First-principles data

PbCs2BrCl3 (I4mm, no. 107)
functional: r2SCAN
r2SCAN E_g w/o SOC: 2.90 eV

C11H10N2O3S (P-1)
functional: r2SCAN
r2SCAN E_g w/o SOC: 1.35 eV

La2SiAt2 (P-3m1, no. 164)
functional: r2SCAN
r2SCAN E_g w/o SOC: 0.47 eV

TiSr2O3F2 (P4/nmm, no. 129)
functional: r2SCAN
r2SCAN E_g w/o SOC: 2.72 eV
experiment: band gap = 3.36 eV (powder, 295 K, diffuse reflectance)

C21H28N2O6 (P1)
functional: r2SCAN
r2SCAN E_g w/o SOC: 2.74 eV

K2CdZrO4 (P2/m)
functional: r2SCAN
r2SCAN E_g w/o SOC: 3.04 eV

AuCs6H5 (C2/m, no. 12)
functional: r2SCAN
r2SCAN E_g w/o SOC: 2.36 eV

C15H11FN2O3S (P-1, no. 2)
functional: r2SCAN
r2SCAN E_g w/o SOC: 2.73 eV

SnAg2Te2Se (Cmc21, no. 36)
functional: r2SCAN
r2SCAN E_g w/o SOC: 0.18 eV

Sn2Zn2SbAs3 (C2, no. 5)
functional: r2SCAN
r2SCAN E_g w/o SOC: 0.18 eV

ThLiRbS3 (Cmcm, no. 63)
functional: r2SCAN
r2SCAN E_g w/o SOC: 3.29 eV

BaIn2P2 (P2/m)
functional: r2SCAN
r2SCAN E_g w/o SOC: 0.93 eV

MoOAsF9 (P21/c, no. 14)
functional: r2SCAN
r2SCAN E_g w/o SOC: 3.98 eV

C14H18F6N2O2 (P-1, no. 2)
functional: r2SCAN
r2SCAN E_g w/o SOC: 4.59 eV

Ce2CN4 (P-3m1, no. 164)
functional: r2SCAN
r2SCAN E_g w/o SOC: 1.22 eV

C14H10Cl2O2 (P-1, no. 2)
functional: r2SCAN
r2SCAN E_g w/o SOC: 3.72 eV